Simulation summary

compound; symmetry; functional; G [GPa]; Young's modulus [GPa]; ν; crystallographic density D_x [g/cm3]; bulk modulus (K) [GPa]; universal anisotropy index (5G_V/G_R + K_V/K_R − 6); experimental value
CaYSn6; P4/mmm; r2SCAN; 23.2; 61.2; 0.32; 6.66; 55.8; 0.55; -
TbAl2Si2; P-3m1; r2SCAN; 46.9; 119; 0.27; 4.46; 84.3; 0.61; -
YSiBO5; P3_1; r2SCAN; 84.8; 218; 0.29; 4.12; 170; 0.01; -
Sr2PtHfO6; Fm-3m; r2SCAN; 97.0; 248; 0.28; 8.20; 185; 0.83; -
Os2B3; P6_3/mmc; r2SCAN; 219; 544; 0.25; 14.4; 349; 0.29; density = 14.48 g/cm³ (hexagonal, theoretical density), bulk modulus = 396 GPa (equation of state)
Sr3Ga2Si4; C2/m; r2SCAN; 36.9; 90.0; 0.22; 4.03; 51.8; 0.60; -
AgMn4Se8; F-43m; r2SCAN; 15.9; 43.0; 0.35; 5.47; 48.7; 0.39; -
LaIrGeSi2; I4mm; r2SCAN; 66.4; 169; 0.27; 8.14; 123; 0.04; -
Zr6CuSb2; P-62m; r2SCAN; 66.7; 169; 0.26; 7.28; 118; 0.14; -
Yb3Ni6Si2; Im-3m; r2SCAN; 67.7; 169; 0.25; 9.45; 113; 0.33; -
SrSb3Se6; P21/m; r2SCAN+rVV10; 14.1; 37.1; 0.31; 5.49; 32.1; 2.1; -
Co3Ni13; Amm2; r2SCAN; 86.4; 229; 0.33; 9.24; 220; 0.36; -
gamma-trilithium vanadate; -; r2SCAN; 33.9; 87.0; 0.28; 2.63; 65.6; 0.28; -
C4H4F3LiO6S; P2_1/c; r2SCAN+rVV10; 6.4; 16.5; 0.30; 1.99; 13.5; 2.2; -
Sc3Ni2Si4; Pnma; r2SCAN; 79.0; 197; 0.25; 4.40; 128; 0.16; -
CuPO3F·2H2O; P2_1/c; r2SCAN+rVV10; 16.3; 42.3; 0.29; 2.74; 33.6; 2.3; -
Mg8Rh2Ga; C2/m; r2SCAN; 29.7; 76.6; 0.29; 3.87; 60.2; 2.4; -
CuSn4S8; F-43m; r2SCAN; 26.6; 69.1; 0.30; 4.56; 57.9; 1.1; -
Tl3La2BiS6; C2/m; r2SCAN+rVV10; 23.2; 59.8; 0.29; 6.36; 46.9; 1.1; -
BaMn(SeO4)2; R-3; r2SCAN+U; 27.8; 70.6; 0.27; 4.65; 49.5; 1.1; -
Ca2IrZn; Amm2; r2SCAN; 26.1; 66.8; 0.28; 5.89; 50.0; 0.09; -
Pd3InSb2; Cmcm; r2SCAN; 31.7; 87.0; 0.37; 9.23; 115; 1.5; -
Lu2FeC4; Ibam; r2SCAN; 76.1; 198; 0.30; 8.96; 160; 1.1; -
Hf6RuIn2; P-62m; r2SCAN; 47.6; 126; 0.32; 12.2; 117; 0.82; -
TaVMoIr; F-43m; r2SCAN; 112; 294; 0.31; 14.2; 255; 0.04; -
NbV6Mo5; Cmmm; r2SCAN; 45.2; 127; 0.41; 8.39; 225; 2.6; -
Y8Pt3Se4S; R-3m; r2SCAN; 35.7; 92.7; 0.30; 7.04; 76.2; 0.37; -
Sn3TeSeS; P2_1/m; r2SCAN+rVV10; 14.4; 37.0; 0.29; 5.80; 27.4; 3.1; -
NbPdTe5; Pnma; r2SCAN+rVV10; 15.7; 41.0; 0.31; 7.20; 26.3; 5.2; -
Ba7Ru4O15Br2; R-3m; r2SCAN; 28.5; 74.2; 0.30; 5.67; 62.0; 1.1; -
Mg3CoPd2In3; P-62m; r2SCAN; 36.9; 96.3; 0.30; 7.02; 80.5; 0.16; -
Ti4SiN3; P63/mmc; r2SCAN; 149; 368; 0.24; 4.99; 232; 0.10; -